First-principles data

When olivine-type calcium orthogermanate is calculated with HSE06, the calculated electronic band gap is 5.50 eV.

We ran G0W0 with spin-orbit coupling on Sb2N5F11 [C2/c] and found that its calculated electronic band gap is 8.63 eV.

We ran r²SCAN on double perovskite Ca2FeO6Os and found that its calculated electronic band gap is 0.98 eV. As measured, it has a band gap of 1.2 eV.

We ran HSE06 on rhombohedral CaF6Sn [R-3] and found that its calculated electronic band gap is 8.10 eV.

We ran HSE06 on trigonal AgHoSSe [P3m1] (remark: 4f levels left out) and found that its calculated electronic band gap is 2.79 eV.

We ran HSE06 on Sc16Ge15MoO56 [R-3m] and found that its calculated electronic band gap is 2.11 eV.

When trigonal BiMg3Sb [P3m1] is calculated with HSE06 (remark: without spin-orbit coupling), the calculated electronic band gap is 0.43 eV.

When PrPt2Al3 [C2/m] is calculated with r²SCAN (remark: 4f levels left out), the calculated electronic band gap is 0.00 eV.